compound & space group & system & method & remark & result & experiment \\
\hline
hexagonal Pd6GeSi2 & P-6, #174 & - & PET-MAD-S 1.6 (machine-learned potential) & - & frequency of the lowest Γ-point optical mode (negative values denote imaginary frequencies) 58.34 cm^-1 & - \\
chalcopyrite In0.5Ga0.5P & - & biaxially strained by +1.5% in the (001) plane & GFN1-xTB (tight binding) & - & ΔE vs. the undeformed cell 3.183 meV/atom; average in-plane stress (tensile positive) 1.393 GPa & - \\
A-La2O3 & - & external pressure of 9 GPa & DFT (PBEsol) & - & (V − V0)/V0 -6.582 % & - \\
ZrPtS4 & P2/m & - & PET-OMat-S (machine-learned potential) & doubtful: it includes the strain energy of another functional's geometry & formation energy from the elements -0.85 eV atom⁻¹ & - \\
hexagonal Pd2Si & P63/mmc, #194 & external pressure of 4.5 GPa & DFT (PBEsol) & - & V/N 13.6 Å³ per atom & Pd2Si (P-62m) at ambient pressure: volume = 13.94 Å³/atom (diffraction) \\
rock-salt TbAs & - & - & DFT (PBEsol) & - & net magnetization 2.99 Bohr magnetons per atom & - \\
orthorhombic Ni2PdC2 & Cmcm, #63 & - & DFT (PBE) & - & lattice parameter a 2.685 Å; unit-cell parameter b 10.56 Å; lattice parameter c 14.93 Å & - \\
CaF2-type CoSi2 & - & biaxially strained by +0.8% in the (001) plane & GFN1-xTB (tight binding) & without LO-TO splitting & ω_max(Γ) 333 cm^-1 & - \\